Within MACE-MPA-0 (machine-learned potential), YScO3 (R-3c) (at 4.5 GPa) is found to have a volume per atom of 12.4 Å³ per atom.

Within PBE+D3(BJ), Zr3S2Se4 (C2/m) is found to have an isotropic shear modulus μ (Hill approximation) of 26.52 GPa, a Young's modulus E in the Hill approximation of 64.09 GPa and a ν (Hill average) of 0.208.

GaAlNSb (R3m) was studied in DFT-PBE, where its formation enthalpy equals 0.07 eV/atom.

Within DFT-PBEsol, Al3Ga2N3As2 (Cm) is found to have a density of 4.701 g/cm³, an average distance from each atom to its closest neighbor of 2.108 angstrom, a cell length a of 5.414 angstrom, a b of 3.165 angstrom, a c of 17.00 angstrom and a conventional-cell β of 90.28 deg.

WReTe4 (P-6m2) was studied in rSCAN, where its magnetic moment equals 0.16 μB per atom.

Within DFT-PBE, Li2HfMoO6 (R3) (remark: doubtful) is found to have an effective mass of electrons of 1.49 m_e.

Cr₂B (I4/mcm) was studied in SevenNet-l3i5 (machine-learned potential), where its formation enthalpy equals -0.44 eV/atom.

CuSn₂ZnO₄ (P4mm) (at 2 GPa) was studied in PBE+D3(BJ), where its volume per atom equals 13.9 Å³ per atom.

Within WC, NbAl₂ (P6/mmm) is found to have a calculated bandgap of 0.00 eV.

Within DFT-PBE, ordered Si₀.₅Ge₀.₅ (P3m1) is found to have a formation enthalpy of 0.03 eV/atom.

Within DFT-PBE, ordered Ba₀.₅Ca₀.₅MgZn (Amm2) is found to have a density of states within about 0.4 eV of the Fermi energy of 0.653 states/eV per atom.

Within PET-OMAD-S (machine-learned potential), AlSn (P-6m2) (-3% uniaxial strain along [0001]) (remark: without LO-TO splitting) is found to have a highest-frequency Γ mode without LO–TO splitting of 233 cm-1.

ordered In₀.₅Ga₀.₅S (I222) was studied in PET-MAD-S 1.6 (machine-learned potential), where its lowest zone-center optical phonon frequency (negative if imaginary) equals -54.21 cm-1.

WSTe (P-3m1) (-2.25% biaxial strain in the (0001) plane) was studied in SevenNet-0+D3(BJ) (machine-learned potential), where its volume per atom equals 19.6 Å³ per atom.

Within WC, AuSbV2O7 (C2) is found to have a calculated smallest direct gap of 1.879 eV.

Within PBE+D3(BJ), Sb₂S₃ (R3̄m) (+0.75% biaxial strain in the (0001) plane) is found to have a calculated bandgap of 0.18 eV. In experiments on unstrained Sb2S3 (Pnma), the band gap is 1.62 eV.

ordered MgSi₀.₅Ge₀.₅O₃ (Cm) was studied in MACE-MPA-0+D3(BJ) (machine-learned potential), where its volume per atom equals 9.7 Å³ per atom.

Within DFT-PBEsol, PdIn₂Zn (Pmm2) is found to have a calculated bandgap of 0.00 eV.

Au3Sb (Pmmn) was studied in PET-OMat-S (machine-learned potential) (remark: doubtful: it relaxed to a cell whose proportions differ from the given one's by over 8%), where its energy relative to the Pmm2 phase equals -22.84 meV atom⁻¹.

Within DFT-r2SCAN, a two-dimensional (2D) nanosheet of WS₂ is found to have an ionization potential of 5.89 eV.

S (P3₁21) was studied in DFT (LDA), where its volume per atom equals 20.9 Å³ per atom. When S (Fddd) is measured, the volume is 25.76 Å³/atom (298 K, diffraction).

Within RPBE, rock-salt PbTe (Fm-3m) (at 2 GPa) is found to have a calculated bandgap of 0.82 eV. In experiments on PbTe (cubic, Fm-3m) at ambient pressure, the band gap is 0.29 eV (300 K).

CoNiIn (P3m1) (+3% biaxial strain in the (0001) plane, other dimensions held) was studied in DFT-PBEsol, where its calculated bandgap equals 0.00 eV.

Within DFT-PBEsol, Hf₄N₃ (I4/mmm) (-0.5% biaxial strain in the (001) plane) is found to have a volume per atom of 12.9 Å³ per atom.